First-principles data

DFT (LDA) predicts that tetragonal ordered IrNiGe0.5Si0.5 [P4mm] has a density of states N(E) averaged over approximately EF ± 0.2 eV of 0.861 states/eV per atom.
TM predicts that tetragonal Ca1 La2 N1 Si1 [P4/mmm] has a density of states N(E) averaged over approximately EF ± 0.2 eV of 0.439 states/eV per atom.
DFT-PBEsol gives SrAgSi3 [I4mm] a density of states N(E) averaged over approximately EF ± 0.2 eV of 0.229 states/eV per atom, a direction-averaged Drude plasma frequency of 5.256 eV, an ab-plane unscreened plasma frequency of 6.168 eV, a Drude plasma energy ħω_p along the c axis of 2.606 eV, a ⟨ρλ⟩ (orientational average) of 17.86 10⁻¹⁶ Ω m² and a basal-plane ρλ of 13.45 10⁻¹⁶ Ω m².
rev-vdW-DF2 predicts that orthorhombic Cu1 Mg1 O2 [Cmme] (under uniaxial strain of +3% in the [010] direction, other dimensions fixed) has a density of states N(E) averaged over approximately EF ± 0.2 eV of 0.257 states/eV per atom.
DFT (LDA) predicts that trigonal Au3 Sc2 Zn1 [P-3m1] has a density of states N(E) averaged over approximately EF ± 0.2 eV of 0.561 states/eV per atom.
DFT-PBEsol predicts that monoclinic Hf2 N2 Nb1 V1 [Pm] has a density of states N(E) averaged over approximately EF ± 0.2 eV of 0.419 states/eV per atom, a Hill-averaged shear modulus GH of 122.8 GPa, a Young's modulus (Voigt–Reuss–Hill average) of 311.5 GPa, a direction-averaged Drude plasma frequency of 2.668 eV, a ⟨ρλ⟩ (orientational average) of 23.33 10⁻¹⁶ Ω m² and a Voigt-Reuss-Hill Poisson ratio ν_VRH of 0.269.
In the lab, Co1 Ni1 (alloy, Fm-3m) shows an ordered moment of 1.8 μB (for Co, neutron diffuse scattering). PBEsol+SOC gives rhombohedral Co1 Ni1 [R-3m] a density of states N(E) averaged over approximately EF ± 0.2 eV of 1.126 states/eV per atom, a largest on-site spin moment of 1.645 μ_B and a magnitude of the largest atomic orbital magnetic moment of 0.069 μ_B.
DFT-PBEsol predicts that orthorhombic ordered Hf0.2Zr0.8 [Immm] has a density of states N(E) averaged over approximately EF ± 0.2 eV of 0.909 states/eV per atom.
optB88-vdW gives Mg2Sc3Ag [P4/mmm] a density of states N(E) averaged over approximately EF ± 0.2 eV of 1.085 states/eV per atom.
DFT-r2SCAN gives tetragonal Au2 Mg1 Sc1 [P4/mmm] a density of states N(E) averaged over approximately EF ± 0.2 eV of 0.448 states/eV per atom, an average electron speed at the Fermi level of 7.711 10⁵ m/s, a direction-averaged Drude plasma frequency of 6.577 eV, an ab-plane unscreened plasma frequency of 6.349 eV, a Drude plasma energy ħω_p along the c axis of 7.012 eV and a ⟨ρλ⟩ (orientational average) of 9.583 10⁻¹⁶ Ω m².
DFT (LDA) predicts that MgSn3S2Se2 [R3m] has a density of states N(E) averaged over approximately EF ± 0.2 eV of 0.036 states/eV per atom.
DFT-PBEsol gives rhombohedral In1 N1 Zr2 [R-3m] a density of states N(E) averaged over approximately EF ± 0.2 eV of 0.441 states/eV per atom and an average electron speed at the Fermi level of 3.675 10⁵ m/s.